DFT (r2SCAN) run on strontium cadmium oxide Sr2CdO3 (space group I4/mmm) (remark: without LO-TO splitting) finished: highest Γ-point phonon frequency = 487 cm^-1
DFT (PBEsol) run on zinc-blende GaSb (space group F-43m), -3% biaxial strain in the (110) plane (remark: without LO-TO splitting) finished: highest Γ-point phonon frequency = 233 cm^-1; vs expt.: unstrained GaSb (zinc blende, F-43m): highest zone-centre phonon = 225.6 cm⁻¹ (Raman scattering)
GFN1-xTB (tight binding) run on epsilon-TiO, (0001)-plane biaxial strain: +4.5% (remark: without LO-TO splitting) finished: highest Γ-point phonon frequency = 402 cm^-1
r2SCAN+D3(BJ) run on SiBiSe3 (space group R-3) (remark: without LO-TO splitting) finished: highest Γ-point phonon frequency = 541 cm^-1
hybrid DFT (HSE06) run on ilmenite-type MgGeO3 (space group R-3), +1.5% biaxial strain in the (10-10) plane (remark: without LO-TO splitting) finished: highest Γ-point phonon frequency = 710 cm^-1; vs expt.: unstrained MgGeO3 (R-3): highest zone-centre phonon = 722 cm⁻¹ (powder, Raman and infrared spectroscopy)
PET-OMat-S (machine-learned potential) run on SnCu2SeTe2 (space group Cmc21) (remark: without LO-TO splitting) finished: highest Γ-point phonon frequency = 181 cm^-1
EAM (force field) run on Ti5Al2 intermetallic (space group C2/m), at a pressure of 6 GPa (remark: doubtful: it relaxed to a cell whose proportions differ from the given one's by over 8%; without LO-TO splitting) finished: highest Γ-point phonon frequency = 404 cm^-1
hybrid DFT (HSE06) run on RhIn2 intermetallic (space group P4/mmm), keeping the CoIn2 lattice (remark: without LO-TO splitting) finished: highest Γ-point phonon frequency = 264 cm^-1
N12 run on CaRbH2F (space group P4/mmm), +0.8% axial strain in the [100] direction (remark: without LO-TO splitting) finished: highest Γ-point phonon frequency = 1101 cm^-1
hybrid DFT (HSE06) run on potassium indium chloride K2InCl5 (space group C2) (remark: without LO-TO splitting) finished: highest Γ-point phonon frequency = 295 cm^-1
SevenNet-l3i5 (machine-learned potential) run on Ga2In2PSb3 (space group Cm), at a pressure of 3 GPa (remark: without LO-TO splitting) finished: highest Γ-point phonon frequency = 346 cm^-1
HSE12s run on AlIn2NSb2 (space group P3m1) (remark: without LO-TO splitting) finished: highest Γ-point phonon frequency = 712 cm^-1
hybrid DFT (HSE06) run on rhodium gallium sulfide RhGaS (space group Pmn21), -1% axial strain in the [010] direction (remark: without LO-TO splitting) finished: highest Γ-point phonon frequency = 426 cm^-1
PET-OMat-S (machine-learned potential) run on calcium rhenium fluoride CaReF6 (space group R-3), (11-20)-plane biaxial strain: +2% (remark: without LO-TO splitting) finished: highest Γ-point phonon frequency = 632 cm^-1
DFT (PBEsol) run on sodium barium strontium antimonide Na2BaSrSb2 (space group P-4m2), keeping the Na2BaSrAs2 lattice (remark: without LO-TO splitting) finished: highest Γ-point phonon frequency = 189 cm^-1
GFN1-xTB (tight binding) run on AlGa4P4Sb (space group Imm2), (001)-plane biaxial strain: -1% (remark: without LO-TO splitting) finished: highest Γ-point phonon frequency = 426 cm^-1
DFT (r2SCAN) run on cobalt silicide CoSi (space group Pnma) (remark: without LO-TO splitting) finished: highest Γ-point phonon frequency = 468 cm^-1; vs expt.: CoSi (P213): highest zone-centre phonon = 420 cm⁻¹ (single crystal, infrared reflectivity)
rVV10 run on Hf4S2Se5Te (space group P3m1) (remark: without LO-TO splitting) finished: highest Γ-point phonon frequency = 286 cm^-1
HISS run on SrMn2P2 (space group P-3m1) (remark: doubtful: it relaxed to a cell whose proportions differ from the given one's by over 8%; without LO-TO splitting) finished: highest Γ-point phonon frequency = 284 cm^-1
SevenNet-0 (machine-learned potential) run on IrIn2 (space group Fm-3m) (remark: without LO-TO splitting) finished: highest Γ-point phonon frequency = 129 cm^-1
DFT (PBEsol) run on AlAgSiS4 (space group I-4), +1% biaxial strain in (001), no Poisson relaxation (remark: without LO-TO splitting) finished: highest Γ-point phonon frequency = 513 cm^-1
DFT (r2SCAN) run on Ni2Au intermetallic (space group I4/mmm) (remark: without LO-TO splitting) finished: highest Γ-point phonon frequency = 257 cm^-1
DFT (PBEsol) run on manganese hafnium bromide MnHfBr6 (space group R-3) (remark: without LO-TO splitting) finished: highest Γ-point phonon frequency = 208 cm^-1
PET-OMat-S+D3(BJ) (machine-learned potential) run on lutetium tantalum oxide LuTaO4 (space group C2/m) (remark: without LO-TO splitting) finished: highest Γ-point phonon frequency = 863 cm^-1
PET-MAD-S 1.6 (machine-learned potential) run on In7P6As (space group R3m) (remark: without LO-TO splitting) finished: highest Γ-point phonon frequency = 332 cm^-1
DFT (PBEsol) run on TiTaRe2Mo4 (space group R-3m) (remark: without LO-TO splitting) finished: highest Γ-point phonon frequency = 288 cm^-1
DFT (PBEsol) run on SrCo2In2 (space group I4/mmm), on the lattice of SrIr2In2 (remark: without LO-TO splitting) finished: highest Γ-point phonon frequency = 215 cm^-1
DFT (PBEsol) run on sodium cadmium tin telluride Na2CdSnTe4 (space group I-4) (remark: without LO-TO splitting) finished: highest Γ-point phonon frequency = 185 cm^-1
rVV10 run on Pb2CdI6 (space group P-31m), at 1.5 GPa (remark: without LO-TO splitting) finished: highest Γ-point phonon frequency = 120 cm^-1
r2SCAN+D4 run on Rb2Na2ThO4 (space group C2/m) (remark: without LO-TO splitting) finished: highest Γ-point phonon frequency = 528 cm^-1
DFT (PBEsol) run on NiAuCu2 intermetallic (space group R3m) (remark: without LO-TO splitting) finished: highest Γ-point phonon frequency = 270 cm^-1
hybrid DFT (HSE06) run on sodium silver titanium fluoride NaAgTiF6 (space group P312) (remark: without LO-TO splitting) finished: highest Γ-point phonon frequency = 593 cm^-1